DFT results

compound; symmetry; case; theory; remark; result; measured
TaMo6; R-3m; -2% biaxial strain in the (0001) plane; EAM (force field); without LO-TO splitting; highest zone-center phonon frequency 259 cm⁻¹; -
MnCo3Ni; Cm; -; PBEsol; doubtful: the run may have ended in a false, metastable or unconverged electronic or spin state; "shear modulus (Hill average) 125.5 GPa; Young's modulus (Hill average) 320.6 GPa; highest zone-centre vibration of the computed cell 294.7 cm⁻¹"; -
ordered Zn0.25Cd0.75S0.25Te0.75; Cm; -; r²SCAN; -; volume 30.8 Å³ per atom; -
AlB2N3; P-4m2; (001) in-plane biaxial strain of +1%; LDA; -; theoretical band gap 2.26 eV; -
ordered Hf0.5Ti0.5Ni3; Cmmm; -; vdW-DF; -; formation energy -0.43 eV per atom; -
LaAuSO2; P2_1; (001) in-plane biaxial strain of -3.6%; evGW0@r2SCAN; -; theoretical smallest direct gap 3.331 eV; -
YRuCu; Imma; (001) in-plane biaxial strain of -1%; PET-OMat-S (machine-learned potential); -; volume 17.1 Å³ per atom; -
AuF3; P6_322; -; PBEsol+D3(BJ); -; volume 14.2 Å³ per atom; -
YPt6Sb; P4/mmm; -; r2SCAN+SOC; -; formation energy -0.55 eV per atom; -
Ba6ZrSe6S2; I4/mmm; -; r²SCAN; -; "highest zone-centre vibration of the computed cell 241.5 cm⁻¹; energy of mixing from Ba6ZrS8 and Ba6ZrSe8 in the Fm-3m structure 8.226 meV/atom"; -
Y3TaO7; C2221; -; HSEsol; -; volume 12.9 Å³ per atom; volume = 13.17 Å³/atom (diffraction)
NaNbS3; R-3; -; SOGGA11; -; "elastic constant C13 17.95 GPa; elastic constant C33 56.39 GPa; elastic constant C44 11.01 GPa; Poisson's ratio (Hill average) 0.313; longitudinal speed of sound in a polycrystal 4.523 km/s; transverse speed of sound in a polycrystal 2.359 km/s"; -
Ti3S2Se3Te; P3m1; -; PBEsol; doubtful: it includes the strain energy of another functional's geometry; formation energy -1.13 eV per atom; -
ordered K1.5Rb0.5Se0.5Te0.5; R3m; -; PBEsol; -; "shear modulus (Hill average) 7.20 GPa; Young's modulus (Hill average) 18.65 GPa; highest zone-centre vibration of the computed cell 123.8 cm⁻¹; energy of mixing from Rb4SeTe and K4SeTe in the R-3m structure 0.306 meV/atom; Poisson's ratio (Hill average) 0.295; longitudinal speed of sound in a polycrystal 3.020 km/s"; -
Cs2PbZn2Se4; C2/m; -; PBEsol; -; "lowest optical phonon at the zone centre (negative if imaginary) 41.57 cm⁻¹; mean electronic relative permittivity 6.631; long-wavelength refractive index (mean over directions) 2.575"; -
GeSbSe3; R3m; -; HSE03+SOC; -; density of states within about 0.2 eV of the Fermi level 0.634 states/eV per atom; -
Cs2MgH4; I4/mmm; ε_[100] = +0.8%, uniaxial; SevenNet-l3i5+D3(BJ) (machine-learned potential); -; lowest optical phonon at the zone centre (negative if imaginary) -245.1 cm⁻¹; -
Ag2PbCdCl6; R3; -; MS1; -; volume 26.7 Å³ per atom; -
wurtzite InN; P6_3mc; -; r²SCAN; -; volume 15.6 Å³ per atom; volume = 15.39 Å³/atom (diffraction)
Ta2Se5; C2/c; -; r²SCAN; -; theoretical band gap 0.20 eV; -
Sc2ZnSb; Amm2; -; HISS+SOC; -; "density of states within about 0.2 eV of the Fermi level 0.484 states/eV per atom; mean Fermi velocity 4.502 10⁵ m/s"; -
Heusler TiCo2Al; Fm-3m; +1% uniaxial strain along [110]; r²SCAN; -; volume 12.3 Å³ per atom; -
CdIn2Te2Se2; C2; -; HSE06; -; formation energy -0.60 eV per atom; -
MgSc2SiO6; R-3; -; PET-OMat-S (machine-learned potential); -; volume 10.2 Å³ per atom; -